- rhombohedral BiI3 [R-3]: LDA (remark: doubtful: it includes the strain energy of another functional's geometry) E<sub>f</sub> -0.81 eV/atom [experiment: formation enthalpy = -150.6 kJ/mol, or -0.3903 eV/atom (298.15 K, quoted from Cubicciotti)]
- 2H-SSeW: LDA calculated max. energy gap near E<sub>F</sub> 0.779 eV, calculated energy gap between occupied and unoccupied states 0.779 eV [experiment: SSeW (P3m1): optical gap = 1.89 eV (film, 1 layer, 4 K, reflectance contrast and photoluminescence)]
- α-Sn [Fd-3m], (111) surface, 3.8 Å film, hydrogen-capped: revPBE+D3(BJ) E<sub>vac</sub> − E<sub>VBM</sub> 4.86 eV
- rhombohedral ordered Ga<sub>0.5</sub>Al<sub>0.5</sub>N [R3m], Al-site Pb, 1 in 7: r2SCANh calculated max. energy gap near E<sub>F</sub> 1.828 eV, calculated energy gap between occupied and unoccupied states 0.611 eV, net magnetic moment of the simulation cell (spin only) 0.982 μB, maximum site-projected spin moment 0.166 μB
- GeSb2Te4, neutral Te vacancy (next to 3 Ge and 3 Sb) in a sheet, 28-atom cell, from the pure elements: MACE-MPA-0 (machine-learned potential) ΔE<sub>f</sub> 1.30 eV
- orthorhombic HfN<sub>4</sub>Nb<sub>3</sub> [Imm2], (100) face, 4.5 Å film: r2SCAN electron work function 3.97 eV
- HfSSe [C2/m]: rev-vdW-DF2 calculated E<sub>gap</sub> 0.61 eV
- orthorhombic ordered Zn<sub>0.75</sub>Cd<sub>0.25</sub>As<sub>2</sub> [C222], neutral As-site vacancy (next to 2 As, 1 Cd and 1 Zn), 24-atom cell, from the pure elements: PBEsol ΔE<sub>f</sub> 1.38 eV